First-principles data

At the TM level, Ni₄Au₃ [C2/m, No. 12] (ferromagnetic order) shows a magnetic moment of 0.3 μB/atom.
At the DFT-PBEsol level, Al₃Pt₂U [P6/mmm, No. 191] (remark: not the ground state; without LO-TO splitting) shows an ω_max(Γ) of 488 cm^-1.
According to DFT (r2SCAN), Hf4FeCuP2 [Pm] (+1% uniaxial strain along [001]) has a lattice parameter a of 5.164 Å, a unit-cell parameter b of 3.554 Å, a unit-cell parameter c of 7.514 Å, a density of 11.41 g/cm³, an average nearest-neighbour interatomic distance of 2.469 Å and a d_min(Hf–first shell) of 2.572 Å.
According to DFT (r2SCAN), NiTaGe [Imm2, No. 44] has a volume per atom of 14 Å³/atom.
According to r²SCAN+D3(BJ)-ATM, C₁₀H₈Br₂Cl₂N₂Pd [P-1, No. 2] (0.5 GPa) (remark: doubtful) has an average electron effective mass of 7.29 m_e.
At the hybrid DFT (HSE06) level, Sr₄N₂FI [R-3m, No. 166] (in the unit cell of Sr₄N₂FBr) shows an average nearest-neighbour interatomic distance of 2.703 Å and an I-site bond length averaged over the 6 nearest neighbours of 3.365 Å.
According to MACE-MPA-0 (machine-learned potential), Ni₄Cu₃W [I4/mmm, No. 139] has a second-order elastic constant C44 of 110.7 GPa, a νH of 0.306, a polycrystalline longitudinal sound velocity of 5.101 km s⁻¹, a polycrystalline shear wave velocity of 2.696 km s⁻¹ and an elastic Debye temperature θD of 392.4 K.
At the LDA (VWN) level, PtMgLiSb [F-43m, No. 216] shows a computed band-gap energy of 0.0 eV.
At the rSCAN level, Sc2RuAlO6 [R-3] shows a magnetic moment of 0.1 μB/atom.
According to DFT (r2SCAN), CuNpPO [P4/nmm, No. 129] (+1.6% [001] uniaxial strain) has an electronic DOS in a window of about ±0.2 eV centered on the Fermi energy of 0.930 states/eV per atom, a spin polarization P close to the Fermi level of 88.15 %, a maximum local spin moment of 2.862 μB, an E_strain of 1.542 meV/atom and a uniaxial stress (tension positive) of 1.878 GPa.
According to hybrid DFT (HSE06), HfNb3C2P2 [P3m1] has a computed band-gap energy of 0.0 eV.
According to DFT (r2SCAN), PtRu₃ [I4/mmm, No. 139] (in the unit cell of Co₃Pt) has an electronic DOS in a window of about ±0.2 eV centered on the Fermi energy of 0.745 states/eV per atom.
At the N12 level, ZnIn₂N [Cmcm, No. 63] shows an electronic DOS in a window of about ±0.2 eV centered on the Fermi energy of 0.216 states/eV per atom.
According to DFT-PBEsol, Al₄Pt₂V [R-3m, No. 166] (+2% [1-100] uniaxial strain) (remark: not the ground state) has a unit-cell parameter c of 20.42 Å, a density of 8.434 g/cm³, an average nearest-neighbour interatomic distance of 2.544 Å, a d_min(Pt–first shell) of 2.525 Å, a maximum distance from Pt to its first-shell neighbors of 3.009 Å and an average strain perpendicular to the loading direction of -0.527 %.
At the rSCAN level, Al4PAs3 [Amm2] shows an average electron effective mass of 0.31 m_e.
According to hybrid DFT (HSE06), La₂MgPbO₅ [Immm, No. 71] has a computed band-gap energy of 2.8 eV.
According to DFT-PBEsol, Cu₄Ti₃Mg [R-3m, No. 166] has a B0 of 126 GPa.
At the vdW-DF3-opt2 level, Ta2Mo3C2N3 [P3m1] shows an electronic DOS in a window of about ±0.2 eV centered on the Fermi energy of 0.208 states/eV per atom.
According to DFT (r2SCAN), Ni2AuIn [Pm-3m] has a computed band-gap energy of 0.0 eV.
According to PET-OMat-S (machine-learned potential), Al₂NiIr₂CrTi₂ [P-4m2, No. 115] (remark: without LO-TO splitting) has an ω_max(Γ) of 343 cm^-1.
At the DFT-PBEsol level, In₅C₃N [P6₃mc, No. 186] shows an isotropic shear modulus μ (Hill approximation) of 52.62 GPa, an E_Hill of 136.4 GPa, a second-order elastic constant C11 of 195.7 GPa, a second-order elastic constant C12 of 98.95 GPa, a second-order elastic constant C13 of 59.81 GPa and a second-order elastic constant C33 of 179.8 GPa.
According to DFT (r2SCAN), body-centered cubic niobium metal has a volume per atom of 18 Å³/atom. When Nb (Im-3m) is measured, the volume is 18.56 Å³/atom (diffraction).
At the HSE06+D3(BJ) level, NaHSe (sodium hydrogen selenide) [C2/m, No. 12] (remark: doubtful) shows a k at 193 nm of 1.024.
According to hybrid DFT (HSE06), ScCu5 [F-43m] has a formation energy of -0.2 eV/atom.